Calculated properties

compound; space group; method; result; experimental value
monoclinic SrTi2O5; C2; DFT-r2SCAN; "first-order pressure coefficient of the electronic gap -13.7 meV/GPa; theoretical band gap volume deformation potential 1.82 eV; theoretical dE_g^dir/d ln V 1.92 eV; bulk modulus 133 GPa"; -
monoclinic NiPt2Sn4; C2/m; DFT-r2SCAN; DOS at the Fermi level 0.44 per eV per atom; -
RhIr2Zn3Ga3; P-62m; DFT-r2SCAN; "width of the hyperbolic frequency range 0.00 eV; average interband ε₂ between 800 and 2500 nm 30"; -
WAl14; P42/mnm; DFT-r2SCAN; formation energy 0.0 eV atom⁻¹; -
monoclinic InIr3Te5; P2/m; DFT-r2SCAN; "In 5s orbital occupancy per atom 1.4; DOS-weighted average of E − EF over occupied In 5s states -5.40 eV; In 5p orbital occupancy per atom 1.9; Ir 5d orbital occupancy per atom 8.0; DOS-weighted average of E − EF over occupied Ir 5d states -3.33 eV; Te 5s orbital occupancy per atom 1.8"; -
hexagonal diamond Sn; P6_3/mmc; DFT-r2SCAN; mean Bader atomic volume of tin 35.4 Å3; -
orthorhombic LaNi4Ga; Cmmm; DFT-r2SCAN; (ρλ)_max (worst transport axis) 22.3 ×10⁻¹⁶ Ω m²; -
Cs2Co3(N3)8; P21/c; DFT-r2SCAN; V/N 16 Å³ per atom; volume = 16.21 Å³/atom (diffraction)